Computed values

Calculations on tin ditelluride (SnTe2) (P-3m1, No. 164) with SCAN yield a DOS within ~0.2 eV of E_F of 0.503 states/eV per atom and an average Fermi velocity of 10.15 10⁵ m/s.

Calculations on zinc monoxide (ZnO) (uniaxially strained by +1.6% along [1-100]) with PBE+U yield a volume per atom of 11.8 Å³ per atom. When unstrained ZnO (P63mc) is measured, the volume is 11.90 Å³/atom (293 K, diffraction).